At the DFT-PBEsol level, BaZrN2 in P4/nmm (remark: doubtful: two programs disagree under PBEsol) shows an atomic volume of 18 A^3/atom. At the SevenNet-0 (machine-learned potential) level, Y2Zr2Ag in I4/mmm (remark: doubtful: it relaxed to a cell whose proportions differ from the given one's by over 8%) shows an atomic volume of 26 A^3/atom. At the DFT-HSE06 level, Ir4P4TeSe3 in R3 shows an atomic volume of 17 A^3/atom. At the DFT-r2SCAN level, YAlC in Cmcm shows an atomic volume of 16 A^3/atom. At the DFT-r2SCAN level, Ca2Au2AsBi in P3m1 shows an atomic volume of 24 A^3/atom. At the DFT-r2SCAN level, Y2Au2Te in Amm2 shows an atomic volume of 27 A^3/atom. According to DFT (LDA), LiZrRuBi in F-43m has an atomic volume of 17 A^3/atom. According to WC, rutile magnesium fluoride in P42/mnm (started as Pnnm) has an atomic volume of 11 A^3/atom. When it is measured, the volume is 10.73 Å³/atom (diffraction). At the r2SCAN+D3(BJ) level, Hg2Te2Se3S in Cm shows an atomic volume of 27 A^3/atom. At the PET-MAD-S 1.6 (machine-learned potential) level, Al3PAs2 in I-4m2 (-1% biaxial strain in the (001) plane) shows an atomic volume of 22 A^3/atom. At the PET-MAD-S 1.6+D3(BJ) (machine-learned potential) level, alpha-As2Te3 in C2/m shows an atomic volume of 29 A^3/atom. As measured, it has a volume of 28.45 Å³/atom (diffraction). At the DFT-PBEsol level, Ti3W2Ru in P4/mmm shows an atomic volume of 15 A^3/atom.